At the DFT (LDA) level, RhGa$_{2}$In [#119] shows a volume of 16 Å³/atom.

According to r²SCAN+SOC, Hf2PtH2 [I4/mmm] has a volume of 13 Å³/atom.

At the Tersoff (force field) level, BeO [#176] (at p = 3 GPa) shows a volume of 9 Å³/atom. As measured, BeO (P63mc) at ambient pressure has a volume of 6.90 Å³/atom (diffraction).

According to DFT (LDA), CsRbNaAlH$_{6}$ [#216] ((001) plane strained biaxially by -0.5%) has a volume of 14 Å³/atom.

According to r²SCAN+rVV10, Ca$_{3}$Tl$_{3}$SeS$_{2}$Cl$_{3}$ [#8] (uniaxially strained by +1% along [100]) has a volume of 28 Å³/atom.

At the SevenNet-l3i5 (machine-learned potential) level, ScZnGaAl [#47] shows a volume of 17 Å³/atom.

At the DFT-PBEsol level, MgCuZnCdSe$_{4}$ [#82] shows a volume of 24 Å³/atom.

At the DFT-PBEsol level, YLuV$_{2}$O$_{8}$ [#82] shows a volume of 11 Å³/atom.